- thortveitite-type yttrium disilicate, (110) surface plane, film 5.4 angstroms in thickness: PBE calculated direct band gap 3.718 eV
- In3P2As (Imm2), (100) surface plane, film 6.3 angstroms in thickness: PBEsol calculated direct band gap 0.926 eV
- CdSbS2Br (C2/m): HSE06@PBE calculated direct band gap 2.434 eV
- GaIn4As5 (Imm2), (010) surface plane, film 10.8 angstroms in thickness: HSE06 calculated direct band gap 1.177 eV; vs experiment: Ga0.2In0.8As (alloy, F-43m): band gap = 0.51 eV (film, 300 K, direct, epitaxial single crystal on (100) GaAs, n = 1e17 to 1e18 cm-3, electroreflectance)
- indium oxide (In2O3) (P3121): HSE06+D3(BJ) calculated direct band gap 1.808 eV; vs experiment: In2O3 (cubic, Ia-3): band gap = 2.8 eV (direct)
- InSc2Y3N6, slab cut parallel to the (010) plane, ~7 Å thick ({110} of the parent tetragonal lattice), outermost Y replaced by La: HSE06 calculated direct band gap 1.075 eV
- SnGeSe2 (P21/m), isolated sheet, 2L: HSE06@PBE calculated direct band gap 1.341 eV
- Al3As2Sb (P3m1): PBEsol calculated direct band gap 0.647 eV
- wurtzite SiGe (P63mc): PBEsol calculated direct band gap 0.294 eV
- Zn2MgO3 (Imm2), (010) surface plane, film 19.6 angstroms in thickness: HSE06 calculated direct band gap 3.152 eV; vs experiment: Zn2MgO3 (alloy, P63mc): band gap = 3.99 eV (film, optical transmission)
- beta-gallium selenide, isolated sheet, 3L: optB86b-vdW calculated direct band gap 1.241 eV; vs experiment: bulk GaSe (P63/mmc): smallest direct gap = 1.97 eV (powder, diffuse reflectance)
- rutile tin dioxide: LDA calculated direct band gap 0.859 eV; vs experiment: band gap = 3.6 eV (300 K, optical)
- ZnMg2O3 (P-3m1), (10-10) surface plane, film 7.8 angstroms in thickness: HSE06 calculated direct band gap 1.177 eV
- GeSiO4 (Cmmm), (100) surface plane, film 12.3 angstroms in thickness: HSE06@PBE calculated direct band gap 4.457 eV
- Hf2LaKO6 (I-42m): PBE calculated direct band gap 4.090 eV
- cesium iodide (CsI) (Fm-3m), (001) surface plane, film 7.8 angstroms in thickness: HSE06+D3(BJ) calculated direct band gap 4.832 eV; vs experiment: bulk CsI (Pm-3m): band gap = 6.2 eV
- Zn6SSe5 (Cm), (010) surface, 18.1 Å film: PBE calculated direct band gap 1.574 eV
- NbTaO5 (Pmn21), (100) surface plane, film 3.9 angstroms in thickness: PBE calculated direct band gap 2.836 eV
- hexagonal lutetium oxide: PBE calculated direct band gap 3.903 eV; vs experiment: Lu2O3 (cubic, Ia-3): band gap = 5.8 eV
- RbCsClI (R3m), (11-20) surface plane, film 5.1 angstroms in thickness: PBEsol calculated direct band gap 3.819 eV
- 1T-PtSe2 (P-3m1), sheet, 2 layers: r2SCAN+rVV10 calculated direct band gap 0.923 eV
- AgGaSeTe (P3m1), (11-20) surface, 7.7 Å film: LDA (remark: doubtful: the cells may differ in a second way, such as a distortion that only some of them made, so their differences needn't come from the stated change) calculated direct band gap 1.123 eV
- HZO (HfZrO4) (P21/c), (001) surface plane, film 8.0 angstroms in thickness: HSE06@PBE calculated direct band gap 5.170 eV
- TiZr2HfS8 (Amm2), isolated sheet, 2L: PBE+D3(BJ) calculated direct band gap 1.090 eV
- ZnMgO2 (R-3m), (10-10) surface plane, film 4.3 angstroms in thickness: PBE0@PBE calculated direct band gap 3.295 eV; vs experiment: ZnMgO2 (alloy, P63mc): band gap = 4.5 eV (film)
- Ge2SSe (P21/m), isolated sheet, 2L: HSE06@PBE calculated direct band gap 1.598 eV; vs experiment: bulk Ge2SSe (alloy, Pnma): smallest direct gap = 1.38 eV (polarised absorption and photoreflectance)
- monoclinic gallium telluride: HSE06@PBE calculated direct band gap 1.307 eV; vs experiment: band gap = 1.66 eV (298 K)
- aluminum oxychloride (AlOCl) (Pmmn): HSE06@PBE calculated direct band gap 7.451 eV
- α-cristobalite silica (P43212), (001) surface plane, film 5.3 angstroms in thickness: HSE06 calculated direct band gap 4.998 eV; vs experiment: bulk SiO2 (P42/mnm): optical gap = 8.75 eV (single crystal, 290 K, optical absorption threshold)
- Al3Sb2As (P3m1), (11-20) surface plane, film 8.6 angstroms in thickness: HSE06@PBE calculated direct band gap 1.757 eV
- pyrite-type PtP2 (Pa-3), (001) surface, 11.4 Å film: HSE06@PBE (remark: doubtful: the step to a band edge, which was taken from another method's bands, may not hold here) calculated direct band gap 0.392 eV
- Hf2TiS6 (C2/m): r2SCAN+D3(BJ) calculated direct band gap 0.830 eV